First-principles data

* monoclinic BiSbSeTe2 (space group No. 12): r2SCAN+D3(BJ) electron effective mass m* 0.10 mₑ
* CdPbBi2 (space group P-4m2): PBE (remark: doubtful) DOS within ~0.2 eV of EF 0.338 states/eV per atom
* Cd3MgCo2O6 (space group P31m): r2SCAN (remark: not the ground state) volumetric mass density 5.718 g/cm^3, avg. NN distance rNN 2.014 Å, a 5.862 Å, length of lattice vector c 5.614 Å, Co-site bond length averaged over the 4 nearest neighbours 2.006 Å
* WSTe (space group R3m), R3m order with 55% unlike pairs: PBE+D3(BJ) volumetric mass density 8.832 g/cm^3, avg. NN distance rNN 2.515 Å, a 6.620 Å, length of lattice vector c 20.42 Å
* rhombohedral CdMgO2 (space group No. 166): HSE06@PBE theoretical Eg 2.9 eV
* monoclinic Ag2PbGeS4 (space group No. 12): LAK DOS within ~0.2 eV of EF 0.279 states/eV per atom
* trigonal W4S7Se (space group No. 156), biaxially strained by +0.5% in the (0001) plane: GFN1-xTB (tight binding) electron effective mass m* 0.59 mₑ
* tetragonal PbSnTi2O6 (space group No. 123): PBEsol Debye temperature from elastic wave velocities 529.4 K
* rhombohedral V2O5 (space group No. 166): PBE volume 18 Å³ per atom; vs experiment: V2O5 (Pmmn): volume = 12.91 Å³/atom (diffraction)
* trigonal WMo2N3 (space group No. 164): PBE volume 10 Å³ per atom
* Zn4Te3S (space group Cm), P1 order with 46% unlike pairs: PBEsol total-energy difference E − E(ordered Cm) -9.157 meV atom⁻¹
* rock salt AgCl (space group No. 225), biaxially strained by +1% in the (001) plane: LDA volume 19 Å³ per atom; vs experiment: unstrained AgCl (Fm-3m): volume = 21.33 Å³/atom (diffraction)